- AsBaK (F-43m): DFT-r2SCAN (remark: doubtful) direction-averaged hole mass mh (harmonic mean) 1.274 m_0
- AuGa3Ni4 (P4/mmm): DFT (LDA) density of electronic states g(E) within roughly 0.2 eV on either side of the Fermi level 0.566 states/eV per atom
- HfRu2Sc (Immm): vdW-DF2 volume per atom 18 Å³/atom
- As4BeCdSn2 (I-4): AK13 direction-averaged hole mass mh (harmonic mean) 0.165 m_0
- Ag3Te4V (P-43m), biaxial ε∥ = +2%, (110) plane: AM05 theoretical band gap 0.4 eV
- RbInMo2O8 (P-3m1): DFT-PBEsol volume per atom 19 Å³/atom; vs observed: volume = 18.62 Å³/atom (diffraction)
- BaCa4Te5 (C2/m), -4.5% biaxial strain in the (001) plane, other dimensions held: DFT-PBEsol static relative permittivity 12
- Ag7Si (Fm-3m): WC density of electronic states g(E) within roughly 0.2 eV on either side of the Fermi level 0.246 states/eV per atom